formula, symmetry, case, lab value, theory, remark, result
zinc-blende HfC(110) surface, -, t_film = 3.6 Å, -, DFT (PBE), -, calculated energy gap 0.59 eV
AuCuSn2, P312, -, -, r2SCAN+D3(BJ)-ATM+SOC, -, electronic DOS in a window of about ±0.4 eV centered on the Fermi energy 0.336 states/eV per atom
rock-salt ZrN, Fm-3m, -, formation enthalpy -87 kcal/mol (298 K), DFT-LDA, doubtful: it includes the strain energy of another functional's geometry, formation enthalpy -2.18 eV per atom
MgHgF4, Cmmm, "neutral vacancy on the F sublattice (2-fold site), biaxial ε∥ = -0.8% on (100) ≡ {110}_tet, 24 atoms/cell", -, PBE+D3(BJ), doubtful, total spin magnetic moment of the cell 0.105 μB; maximum site-projected spin moment 0.068 μB
Ag(111) surface, -, t_film = 9.6 Å, "bulk Ag (Fm-3m): band gap 0 eV (a metal, no gap)", RPBE, -, calculated energy gap 0.00 eV
In2AlAs2Sb, P3m1, "Si incorporated on the Sb sublattice, 1 in every 4, with -1.6% equibiaxial strain parallel to (0001) in the ordered crystal's frame", -, DFT-LDA, doubtful, total spin magnetic moment of the cell 0.001 μB; maximum site-projected spin moment 0.000 μB
TiMo2, P2_1/m, -, -, DFT-LDA, doubtful: it includes the strain energy of another functional's geometry, formation enthalpy -0.10 eV per atom
LaSb2FeO6, R3, "Sn incorporated on the Sb sublattice (site 1 of 2), 1/6 substitution", -, DFT (PBEsol), -, lattice constant a 5.824 Å; average distance from the dopant site to its 3 nearest neighbors 2.431 Å; per-atom volume change ΔV/V0 -3.199 %
PtCuAl, Ima2, -, -, DFT (PBE), -, lattice constant a 4.634 Å; b-axis length 6.546 Å; c lattice constant 5.609 Å; ρ 11.15 g cm⁻³; mean nearest-neighbour (NN) spacing 2.472 Å; min. internuclear distance 2.317 Å
α-PbO, P4/nmm, "sheet, 2 layers", "bulk PbO (tetragonal alpha-PbO (litharge), P4/nmm): band gap 1.8 eV (single crystal, reflectivity)", PW91, -, calculated energy gap 2.05 eV
Hf3TiC2N2, R3m, -, -, PET-OMAD-S (machine-learned potential), -, bulk modulus K 243 GPa
TiMoTe4, P-6m2, +1.5% biaxial strain in the (0001) plane, -, DFT-LDA, -, electronic DOS in a window of about ±0.4 eV centered on the Fermi energy 0.382 states/eV per atom
NbFeSb, F-43m, -, -, DFT (r2SCAN), -, volume 17.3 A^3/atom
Ti2GaAl, Pmmm, -, -, DFT (PBE), without LO-TO splitting, ω_max(Γ) 308 1/cm
CuSnO2, P4mm, "sheet, 2 layers", -, PBE+D3(BJ), -, mean nearest-neighbour (NN) spacing 2.023 Å; geometric thickness (center to center of the outermost atoms) 5.937 Å; mean layer spacing 4.382 Å
GaAlN2(010) surface, Cm, t_film = 6.3 Å, -, DFT (PBEsol), -, valence band maximum below the vacuum level 5.94 eV
HfTiN(010) surface, Cmmm, t_film = 11.2 Å, -, DFT (PBEsol), -, γ_surf 2.85 J m⁻²
rock-salt ScN(001) surface, -, t_film = 6.8 Å, bulk ScN (Fm-3m): band gap 0.9 eV, HSE03, -, calculated energy gap 1.01 eV
GaBP2, P3m1, -, -, DFT (PBEsol), -, formation enthalpy -0.15 eV per atom
δ-Al3Ni2, -, "Ga incorporated on the Al sublattice (11-fold site), 1/18 substitution", -, DFT (PBE), -, electronic DOS in a window of about ±0.4 eV centered on the Fermi energy 0.295 states/eV per atom
CdMgO2, R-3m, -, -, HSE03, -, calculated smallest valence-to-conduction band gap at the same k-point 3.184 eV
BN, P-6m2, "Si incorporated on the N sublattice (site 1 of 2), 1/24 substitution", undoped BN (P-6m2): optical gap 6.04 eV (deep-UV cryogenic micro-photoluminescence of the exciton), rVV10, -, calculated largest spacing between adjacent energy levels near the Fermi level 1.846 eV; calculated energy gap between occupied and unoccupied states 0.704 eV
PdFe(11-20) surface, R-3m, t_film = 9.5 Å, -, DFT (PBEsol), -, electronic DOS in a window of about ±0.2 eV centered on the Fermi energy 0.900 states/eV per atom; spin polarization near EF -66.03 %; maximum site-projected spin moment 3.193 μB
AlP, Pa-3, "neutral vacancy on the P sublattice, in the aluminum-rich limit, using a cell of 32 atoms", -, revPBE, doubtful: it includes the strain energy of another functional's geometry, energy of formation 2.10 eV